Calculated properties

Experimentally, undoped Mg2Ge (Fm-3m) has a band gap of 0.54 eV (polycrystal). We ran PBE0 on a Rh_{Mg} center in antifluorite magnesium germanide in Fm-3m, No. 225 (6.25% Rh) and found that its computed largest gap near EF is 0.311 eV and its computed HOMO-LUMO energy gap ΔEHL is 0.000 eV.

When the (100) surface of HfNbAg in P4/nmm (8.5 Å film) is calculated with hybrid DFT (HSE06), the work function Φ is 3.62 eV.

We ran DFT (r2SCAN) on the (110) surface of YB6 (yttrium hexaboride) in Pm-3m, No. 221 (8.6 Å film) and found that its average nearest-neighbour interatomic distance is 1.841 angstrom, its slab thickness d between the centres of the outermost atoms is 7.506 angstrom and its shortest interatomic distance is 1.629 angstrom.

When Zr6CoIn2 in P-62m, No. 189 is calculated with PET-OMat-S (machine-learned potential), the shear modulus (VRH average) is 40.44 GPa, the Hill Young's modulus EH is 105.8 GPa, the stiffness matrix element C11 is 142.2 GPa, the stiffness matrix element C12 is 68.19 GPa, the stiffness matrix element C13 is 68.56 GPa and the stiffness matrix element C33 is 130.6 GPa.

We ran DFT (PBEsol) on the (110) surface of Mg2NF in I41/amd (7.4 Å film) and found that its computed E_gap is 0.58 eV.

We ran optB86b-vdW on a 2D sheet of RhNi3Se8 in P-3m1, No. 164 (2 layers) and found that its work function Φ is 5.38 eV.

We ran HISS on a (100)-oriented Zr2PtGe2 surface in P4/mbm, No. 127 (9.8 Å film) (remark: doubtful: it includes the strain energy of another functional's geometry) and found that its surface formation energy is 1.82 J m-2.

When a sheet of TiMo2S3Se3 in Cm (1 layer) is calculated with HSE06+D3, the average nearest-neighbour interatomic distance is 2.415 angstrom, the vertical height h between the lowest and highest atoms is 3.428 angstrom, the lattice parameter along the a axis is 3.253 angstrom and the lattice constant b is 16.94 angstrom.

We ran r²SCAN+SOC on a neutral Pt-on-Cu antisite in Ba3Pt7Cu2 in R-3m (36-atom cell, from the pure elements) (remark: doubtful: it includes the strain energy of another functional's geometry) and found that its defect formation energy is 0.04 eV.

When Zn substituting for Pd in TiPdSi in Pnma (1 in 16) is calculated with DFT (LDA), the computed HOMO-LUMO energy gap ΔEHL is 0.000 eV.

We ran DFT (r2SCAN) on the (110) surface of Au5Ag2 in C2/c (9.3 Å film) and found that its average nearest-neighbour interatomic distance is 2.795 angstrom, its slab thickness d between the centres of the outermost atoms is 8.521 angstrom and its shortest interatomic distance is 2.748 angstrom.

When PbRuO3 in P63mc, No. 186 is calculated with DFT (r2SCAN), the E_f is -1.11 eV per atom.